Computed values

## monoclinic SrBiBO4 [C2/m, No. 12]
PBEsol results
static permittivity: 34.8

## monoclinic Ag2Au2SnPbO4 [C2, No. 5], -0.5% equibiaxial strain in (001)
r2SCAN results
remark: doubtful
static permittivity: 14.5

## monoclinic ordered Cs0.5K0.5AgO2 [C2, No. 5], -2% equibiaxial strain in (001)
r2SCAN results
static permittivity: 6.6

## Cs2RbKF4 [P2/m]
r2SCAN results
static permittivity: 7.5

## Ba4Tl3InBi4 [Cm]
r2SCAN results
remark: doubtful
static permittivity: 18.2

## hexagonal lithium peroxide, +1% equibiaxial strain in (11-20)
r2SCAN results
static permittivity: 9.0

## tetragonal ordered In0.5Ga0.125Al0.375P [I-4m2, No. 119]
PBEsol results
remark: doubtful
static permittivity: 12.4

## two-layer pseudowollastonite (CaSiO3) [C2/c], +1.2% uniaxial strain along [001]
r2SCAN results
static permittivity: 9.2
lab value: unstrained CaSiO3 (α, C2/c): static permittivity 6.82 (ceramic, microwave frequency)

## tetragonal Ba2MgSe2I2 [I4/mmm, No. 139], cell parameters taken from Ba2MgS2I2
PBEsol results
static permittivity: 14.1

## orthorhombic CaGeF4 [Amm2, No. 38]
r2SCAN results
static permittivity: 15.6

## hexagonal NaICl2 [P6_3/mmc, No. 194]
r2SCAN+D3(BJ) results
static permittivity: 6.8

## ZnIn2SnP4 [I-42m]
PBEsol results
remark: doubtful
static permittivity: 14.7

## triclinic ScAsS2 [P1, No. 1]
r2SCAN results
static permittivity: 12.3

## orthorhombic magnesium orthostannate [Cmc2_1, No. 36], under an applied pressure of 5 GPa
r2SCAN results
static permittivity: 14.0
lab value: Mg2SnO4 (alloy, Fd-3m) at ambient pressure: static permittivity 7.6 (microwave cavity)

## trigonal potassium hexahydridosilicate
PBEsol results
static permittivity: 7.1

## monoclinic CaZnTeO5 [C2/c, No. 15]
PBEsol results
static permittivity: 12.5